Computed values

At the r²SCAN level, a substitutional nickel impurity at the aluminum site (Ni<sub>Al</sub>) in Al<sub>2</sub>Th in Fd-3m (site fraction 1/16) shows a substitution energy E<sub>sub</sub> of 0.09 eV.

At the GGA-PBEsol level, CuIrRb<sub>4</sub>C<sub>4</sub> in P-3m1 shows an average electron effective mass of 0.31 m_0.

At the GGA-PBE level, a substitutional calcium impurity at the scandium site (Ca<sub>Sc</sub>) (site 2 of 3) in YScN<sub>2</sub> in P3m1 (site fraction 1/9) shows a unit-cell parameter a of 3.356 Å, a lattice constant c of 16.39 Å, an average nearest-neighbor distance at the 6-coordinate dopant site of 2.449 Å and a ΔV/V (per-atom volumes) of 1.539 %.

According to HSE06@PBE, the β-gallium(III) oxide(100) surface in C2/m (17.9 Å thin film) has an electron affinity χ of 4.43 eV. Experiment gives it an electron affinity of 4 eV (single crystal, (100) face, photoemission spectroscopy).

At the HSE level, Pt substituting for In in InAlO2 in P63/mmc (1 in 8) shows a calculated energy separation between the highest filled and lowest empty states of 0.000 eV, a net μ<sub>spin</sub> per cell of 1 μ_B and a largest local magnetic moment (spin contribution) of 0.139 μ_B.

At the GGA-PBEsol level, a substitutional iodine impurity at the tellurium site (I<sub>Te</sub>) (next to 2 Bi and 1 Sb) in a sheet of BiSbTe<sub>3</sub> (site fraction 1/12) shows a substitution energy E<sub>sub</sub> of 0.01 eV.

At the r²SCAN level, the (001) surface of ZrB12 in Fm-3m (11.1 Å film) shows a calculated bandgap energy of 0.00 eV. Experimentally, bulk ZrB12 (Fm-3m) has a band gap of 0 eV (a metal, no gap).

According to GGA-PBEsol, a substitutional gallium impurity at the germanium site (Ga<sub>Ge</sub>) (site 2 of 2) in CGe<sub>2</sub>Si<sub>5</sub> in R3m (site fraction 1/8) has an average DOS within approximately ±0.4 eV of the Fermi level of 0.136 states/eV per atom.